DFT results

Compound & Space group & System & experimental value & Functional & Remark & Result \\
\hline
Nb3Au2 & I4/mmm & -3% uniaxial strain along [001] & unstrained Nb3Au2 (I4/mmm): a = 3.38, c = 15.18 Å (diffraction) & r²SCAN & - & a-axis length 3.435 Å; c-axis lattice parameter 14.83 Å; density 12.77 g/cm³; mean NN distance 2.842 Å; minimum first-shell coordination distance d_min of Au 2.839 Å; longest Au bond length in the first coordination shell 3.435 Å \\
Mg3Y4Sn & R-3m, No. 166 & -2.4% uniaxial strain along [11-20], other dimensions held & - & HSE06 & - & near-Fermi-level density of states (DOS, window half-width ≈ 0.2 eV) 0.511 states/eV per atom \\
PdO2F & C2221 & - & - & PBEsol & - & volume per atom 11.4 Å³/atom \\
In2Bi3Sb & P-6m2 & -3% uniaxial strain along [0001] & - & PET-MAD-S 1.6 (machine-learned potential) & - & volume per atom 29.9 Å³/atom \\
Co2C & Pnnm & -2.25% uniaxial strain along [100], other dimensions held & - & r²SCAN & - & energy relative to the unstrained structure 5.576 meV atom⁻¹; axial stress under uniaxial loading (tensile positive) -9.148 GPa \\
NaBeAs & P63/mmc, No. 194 & +1% biaxial strain in the (10-10) plane & - & PET-OMAD-S (machine-learned potential) & - & energy relative to the unstrained structure 1.216 meV atom⁻¹; average in-plane stress (σxx + σyy)/2 (tensile > 0) 1.034 GPa \\
Ni7Pt & P4/mmm, No. 123 & on the lattice of Fe7Pt & - & PBEsol & - & near-Fermi-level density of states (DOS, window half-width ≈ 0.2 eV) 1.806 states/eV per atom; spin polarisation of the electronic states near the Fermi level -63.94 %; maximum site-projected spin moment 0.658 μ_B \\
TaPt3 & Pm-3m & - & - & PET-OMat-S (machine-learned potential) & - & E_f -0.57 eV atom⁻¹ \\
GaAlSTeSe & P1, No. 1 & -1.5% biaxial strain in the (100) plane, other dimensions held & - & B3PW91 & - & calculated minimum direct energy gap 3.208 eV; median of the energy distribution of optical transitions 6.450 eV \\
Ti2Ta2Cr2C3 & C2/m, No. 12 & on the lattice of Ti2Ta2Nb2C3 & - & rSCAN & - & near-Fermi-level density of states (DOS, window half-width ≈ 0.2 eV) 0.496 states/eV per atom \\
SrAg2Ga3 & P6/mmm, No. 191 & - & - & PBEsol & - & E_f -0.32 eV atom⁻¹ \\
NdAuAl & P-62m, No. 189 & on the lattice of NdCuAl & - & PBEsol & - & spin polarisation of the electronic states near the Fermi level 78.13 %; maximum site-projected spin moment 3.022 μ_B \\
Fe2CoPt & I4/mmm, No. 139 & - & - & EAM (force field) & - & shear modulus (VRH average) 42.96 GPa; Hill-averaged Young's modulus 119.2 GPa; elastic tensor component C11 192.4 GPa; elastic tensor component C12 165.4 GPa; elastic tensor component C13 167.0 GPa; elastic tensor component C33 199.6 GPa \\
PtCo4Ni3 & Pmm2, No. 25 & -1% biaxial strain in the (010) plane & - & HISS & - & calculated band gap Eg 0.00 eV \\
Co3Ni2Cu2 & R3m, No. 160 & at 6 GPa & - & EAM (force field) & - & volume per atom 10.9 Å³/atom \\
CrRh4NiGa2 & P4/mmm & - & - & r²SCAN & doubtful & volume per atom 13.3 Å³/atom \\
Au4Hf2Se5S & Pm & - & - & PBEsol & - & mean radius of the first coordination shell around the gold site 2.851 Å \\
BaAl2HfO6 & R32, No. 155 & - & - & B3PW91 & - & calculated band gap Eg 5.01 eV \\
Sc5Ni & P63/mmc, No. 194 & - & - & BLYP & - & near-Fermi-level density of states (DOS, window half-width ≈ 0.4 eV) 1.681 states/eV per atom \\
C5H2BrI2N & P21/c, No. 14 & - & - & HSE06+D3(BJ) & - & E_f 0.08 eV atom⁻¹ \\
hexagonal tantalum disilicide & - & +2% uniaxial strain along [11-20], other dimensions held & - & AM05 & - & near-Fermi-level density of states (DOS, window half-width ≈ 0.2 eV) 0.359 states/eV per atom; energy relative to the unstrained structure 6.752 meV atom⁻¹; axial stress under uniaxial loading (tensile positive) 7.483 GPa \\
RuOCl2 & Immm, No. 71 & - & - & optB88-vdW & - & near-Fermi-level density of states (DOS, window half-width ≈ 0.2 eV) 0.261 states/eV per atom; mean Fermi velocity ⟨vF⟩ 6.837 10⁵ m/s \\
C6H6N2O2Te & P-1, No. 2 & at 2 GPa & - & r²SCAN+D4+SOC & doubtful & hole effective mass (harmonic mean over directions) 1.829 m_e \\
LaTiP2 & R-3m, No. 166 & - & - & PBEsol & - & min. optical phonon freq. at Γ (imag. as negative) 143.3 1/cm \\
Ti2In & Cmcm & - & - & MACE-MPA-0 (machine-learned potential) & - & K0 102 GPa \\
In4GaAlSb6 & Cm, No. 8 & - & - & r²SCAN & - & E_f -0.23 eV atom⁻¹ \\
InGaMgSe4 & R3m & - & - & revTPSS & - & volume per atom 25.8 Å³/atom \\
Ba2SnBi5 & I4mm, No. 107 & - & - & GAM & - & near-Fermi-level density of states (DOS, window half-width ≈ 0.2 eV) 0.467 states/eV per atom \\
Ba3Ag2Bi4 & C2/m, No. 12 & on the lattice of Ba3Ag2Sb4 & - & r²SCAN & doubtful: a control may not isolate what it is meant to, or may not be quite as described & near-Fermi-level density of states (DOS, window half-width ≈ 0.2 eV) 0.131 states/eV per atom \\
SrGe2Te3 & P-3m1, No. 164 & - & - & r²SCAN+rVV10 & - & volume per atom 29.9 Å³/atom \\
Nb3Ru & P4/mmm & - & - & PBEsol & - & volume per atom 16.3 Å³/atom \\
SrYZn2Ga2 & P-3m1, No. 164 & - & - & SevenNet-l3i5 (machine-learned potential) & - & E_f -0.51 eV atom⁻¹ \\